Computed values

## cubic SnMg4SiO8 [F-43m]
DFT (PBEsol) results
formation energy referenced to the Fd-3m phases of Mg2SiO4 and Mg2SnO4: 27.45 meV/atom

## monoclinic indium monoselenide
PBE+D3(BJ) results
cell volume per atom: 25.9 Å3/atom

## (0 1 0) orthorhombic iron disulphide surface, 5.4 Å thick film
HSE06 hybrid DFT results
remark: doubtful
computed Eg: 1.52 eV

## (1 0 0) marcasite-type ruthenium diphosphide surface [Pnnm], 12.8 Å thick film
PBE+D2 results
remark: doubtful: it includes the strain energy of another functional's geometry
surface energy: 2.90 J m-2

## (1 1 0) zinc-blende iron mononitride surface [F-43m], 6.0 Å thick film
r2SCAN meta-GGA results
VBM depth below vacuum: 5.28 eV

## cubic calcium hydride fluoride (CaHF) [F-43m], (1 1 0) surface, 9.7 Å thick film
DFT (PBE) results
VBM depth below vacuum: 4.82 eV

## WC-type niobium mononitride
DFT (PBE) results
average DOS within approximately ±0.2 eV of the Fermi level: 0.123 states/eV per atom

## hexagonal palladium(II) selenide (PdSe) [P6_3/mmc]
PET-OMat-S (machine-learned potential) results
cell volume per atom: 18.7 Å3/atom
experiment: PdSe (P42/mbc): volume 19.50 Å³/atom (153 K, diffraction)

## rhombohedral Cr2Se2Te [R3m]
DFT-LDA results
net magnetic moment μ: 1.20 μB/atom

## BAs [P-6m2], sheet, 1 layer
HSE06@PBE results
computed Eg: 1.19 eV
experiment: bulk BAs (cubic (zinc blende), F-43m): band gap 1.82 eV (single crystal, 300 K, UV-visible absorption)

## cubic InAl3As4 [P-43m]
PBE0 results
computed Eg: 2.84 eV

## (1 1 1) cuprite-type argentous oxide surface, 5.4 Å thick film
DFT (PBEsol) results
electron affinity: 4.68 eV

## ZrSiN2O [Cm]
DFT-LDA results
ΔHf: -2.03 eV per atom

## trigonal ScGe2SbSe5 [P3m1], atomically thin sheet, 1L
DFT-LDA results
remark: doubtful
VBM depth below vacuum: 6.41 eV

## (11-20) rhombohedral caesium germanium chloride surface, 3.9 Å thick film
DFT (PBE) results
surface energy: 0.08 J m-2

## tetragonal bismuth oxyselenide (Bi2O2Se) [I4/mmm], (1 0 1) surface, 7.5 Å thick film
DFT (PBE) results
electron affinity: 3.04 eV

## (10-10) hexagonal Pt2B surface [P6_3/mmc], 7.6 Å thick film
DFT (PBE) results
remark: doubtful: the cells may differ in a second way, such as a distortion that only some of them made, so their differences needn't come from the stated change
average DOS within approximately ±0.2 eV of the Fermi level: 0.442 states/eV per atom

## 2H-tin(IV) sulfide [P-3m1], atomically thin sheet, 1L
DFT-LDA results
electron affinity: 5.41 eV
experiment: SnS2 (P-3m1): electron affinity 4.24 eV

## (11-20) rhombohedral Zn3MgO4 surface [R3m], 6.4 Å thick film
PBE+D3(BJ) results
electron affinity: 4.07 eV

## In3Ga2AlN6 [P3m1], neutral N vacancy (site 2 of 6), 36-atom cell, from the pure elements
DFT (PBE) results
formation enthalpy: 1.05 eV

## Ni2InSn [Fm-3m], (110) surface, 6.7 Å film
DFT (PBE) results
average DOS within approximately ±0.2 eV of the Fermi level: 0.591 states/eV per atom

## rhombohedral AlGaIn2O6 [R3]
HSE06@PBE results
computed largest gap near EF: 3.482 eV
computed HOMO-LUMO gap: 3.482 eV

## orthorhombic InAlScYN4 [Pmm2]
DFT (PBEsol) results
ΔHf: -1.11 eV per atom

## monoclinic Al5GaP5As [Cm]
GFN1-xTB (tight binding) results
bulk elastic modulus: 69 GPa